First-principles data

Q: What does HSE03 give for magnesium fluorosilicate (MgSiF₆) in R-3, No. 148?
A: The C33 is 104.8 GPa, the C44 is 45.89 GPa, the ν (Hill average) is 0.015, the longitudinal wave speed c_L in a polycrystal is 5.258 km/s, the polycrystalline shear wave velocity is 3.690 km/s and the Debye temperature (elastic) is 522.3 K.

Q: What does DFT-HSE06 give for Cd1 S1 Se1 Zn1 in P3m1, No. 156 (biaxial ε_∥ = -2.4%, (0001) plane)?
A: The lattice strain perpendicular to the (0001) planes is 1.737 %.

In the lab, unstrained GeO2 (P42/mnm) shows a volume of 9.21 Å³/atom (diffraction).
Q: What does rigid-ion Morse (force field) give for rutile germania ([110] axis strained uniaxially by -2%)?
A: The cell volume per atom is 9.3 Å^3/atom.

Q: What does DFT-PBEsol give for the Ag-In-Ga compound AgInGa in Ima2, No. 46?
A: The lowest zone-centre optic mode frequency (negative when imaginary) is 41.87 cm^-1, the electron-phonon coupling parameter is 0.884 and the electron mean free path at 300 K is 6.357 nm.